DFT results

crystal & space group & system & functional & remark & result & expt. \\
\hline
tetragonal Zn$_{5}$Se$_{4}$Te & I$\bar{4}$m2 & +1% biaxial strain in the (100) plane & r2SCAN+D4 & - & energy relative to the unstrained cell 1.762 meV/atom; mean in-plane stress, positive in tension 1.186 GPa & - \\
WRh & P4/mmm & - & LDA & - & lowest optical phonon at the zone centre (negative if imaginary) 144.4 cm⁻¹ & - \\
orthorhombic SbNbO$_{4}$ & Cmc2$_{1}$ & -1.6% biaxial strain in the (001) plane & GGA-PBEsol & - & volume 13.6 Å³/atom & unstrained SbNbO4 (Pna21): volume 13.47 Å³/atom (diffraction) \\
monoclinic Ag$_{2}$GaAl$_{2}$ intermetallic & P2/m & - & mBEEF & - & density of states within about 0.2 eV of the Fermi level 0.342 states/eV per atom & - \\
monoclinic ZnSiP$_{2}$ & Cm & - & PET-OMAD-S+D3(BJ) (machine-learned potential) & - & highest zone-centre vibration of the computed cell 517.3 cm⁻¹ & - \\
orthorhombic CuGaSeTe & I2$_{1}$2$_{1}$2$_{1}$ & +2.4% biaxial strain in the (100) plane & PET-OMat-S+D3(BJ) (machine-learned potential) & - & volume 24.7 Å³/atom & - \\
rhombohedral Na$_{2}$CaGeCl$_{6}$ & R3 & at 1 GPa & TASK & - & calculated band gap 5.02 eV & - \\
BaCdOTe & P63mc & - & mTASK & - & mean electron effective mass 0.26 m_e & - \\
rhombohedral LaPdCuZn intermetallic & R3m & -3.6% biaxial strain in the (11-20) plane & GGA-PBEsol & - & density of states within about 0.2 eV of the Fermi level 0.554 states/eV per atom; mean Fermi velocity 4.972 10⁵ m/s; mean in-plane stress, positive in tension -5.340 GPa & - \\
LiBaOH & P4/nmm & - & HSE06+BSE & - & refractive index at 589 nm with excitons 2.189 & - \\
monoclinic Ca$_{2}$Os$_{2}$Ge$_{2}$C & C2/m & +2.4% shear strain between [010] and [001] & PET-OMAD-S (machine-learned potential) & - & lowest optical phonon at the zone centre (negative if imaginary) 72.42 cm⁻¹ & - \\
HfPtSSe3 & Pm & - & r2SCAN+D3(BJ) & doubtful & mean electron effective mass 0.33 m_e & - \\
Au3NbTe4 & P-43m & -3% biaxial strain in the (110) plane & GGA-PBEsol & - & volume 28.6 Å³/atom & - \\
orthorhombic TaVPt$_{6}$ intermetallic & Cmmm & +2.4% biaxial strain in the (001) plane & r²SCAN & - & volume 15.7 Å³/atom & - \\
orthorhombic indium gallium phosphide (InGa$_{4}$P$_{5}$) & Imm2 & - & r²SCAN & - & hole mass (harmonic mean over directions) 0.256 m_e & - \\
orthorhombic PtAg$_{2}$Cu intermetallic & Cmmm & - & LDA & - & formation energy 0.04 eV/atom & - \\